Calculated properties

Crystal & Space group & Case & Theory & Remark & Result & experiment \\
\hline
orthorhombic ordered GeS0.5Se1.5 & Pmn21 & - & rVV10 & - & calculated electronic band gap 0.00 eV & - \\
C15 Co2Nb & - & under uniaxial strain of +3% in the [111] direction & HSE12s & without LO-TO splitting & highest phonon wavenumber at q = 0 (without LO–TO splitting) 423 cm-1 & - \\
orthorhombic AgO2Pd & Pmmm & - & rev-vdW-DF2 & - & average DOS within approximately ±0.2 eV of the Fermi level 0.444 states/eV per atom; avg. Fermi velocity vF 3.205 10⁵ m/s & - \\
LiZn2AlSe4 & I-42m & - & DFT (PBEsol) & - & lowest optical-branch frequency at the BZ center (negative for an imaginary mode) 70.84 cm-1; relative permittivity εr (electronic contribution, averaged over directions) 6.205; orientationally averaged refractive index in the long-wavelength limit 2.491 & - \\
CsIrSe2 & R-3m & - & DFT (r2SCAN) & without LO-TO splitting & highest phonon wavenumber at q = 0 (without LO–TO splitting) 213 cm-1 & - \\
LaCoGe & P4/nmm & - & r²SCAN+rVV10 & - & net spin moment 0.45 μ_B/atom & - \\
orthorhombic Pb2SSe2Zn & Imm2 & - & hybrid DFT (HSE06) & - & ΔEf -0.52 eV per atom & - \\
tetragonal ordered CaMnSn0.75Ge0.25 & I4mm & - & DFT (r2SCAN) & not the ground state; doubtful & Hill shear modulus 30.46 GPa; E_VRH 75.70 GPa; single-crystal elastic constant C11 88.69 GPa; single-crystal elastic constant C12 19.62 GPa; single-crystal elastic constant C13 36.26 GPa; single-crystal elastic constant C33 80.23 GPa & - \\
tetragonal C2CsCu & P42/mmc & under uniaxial strain of -0.75% in the [110] direction & DFT (r2SCAN) & without LO-TO splitting & highest phonon wavenumber at q = 0 (without LO–TO splitting) 1984 cm-1 & unstrained C2CsCu (P42/mmc): highest zone-centre phonon = 1945 cm⁻¹ (powder, Raman) \\
Ta2O5 & Cmmm & +0.8% biaxial strain in the (010) plane & SevenNet-l3i5 (machine-learned potential) & - & volume 14.3 Å3/atom & unstrained Ta2O5 (Pmmm): volume = 12.73 Å³/atom (diffraction) \\
rhombohedral CdO8S2Sr & R-3 & - & SevenNet-0 (machine-learned potential) & - & bulk modulus K 55 GPa & - \\
CdP2 & Pna21 & -0.5% uniaxial strain along [010] & PBEsol+D3(BJ) & - & volume 22.1 Å3/atom & unstrained CdP2 (Pna21): volume = 23.07 Å³/atom (diffraction) \\
monoclinic Ga2O5SrZn & C2 & - & SevenNet-0+D3(BJ) (machine-learned potential) & - & lowest optical-branch frequency at the BZ center (negative for an imaginary mode) 44.55 cm-1 & - \\
orthorhombic ordered Ba0.5Sr0.5In0.5Ga0.5Al & Imm2 & - & PET-OMat-S (machine-learned potential) & - & bulk modulus K 30 GPa & - \\
orthorhombic Br2ClRb3 & Immm & - & r²SCAN+D3(BJ)-ATM & - & volume 38.9 Å3/atom & - \\
tetragonal dirubidium manganese tetrafluoride & I4/mmm & - & PBEsol+DMFT & - & largest persistent d-electron local moment in the paramagnet 4.913 μB; highest instantaneous on-site magnetic moment of the d electrons 4.921 μB & - \\